LiB5O7(OH)2 (P21/c): calculated and measured properties

Volume: calculated: r2SCAN meta-GGA 9.96 Å³/atom | experiment: 10.04 Å³/atom (diffraction)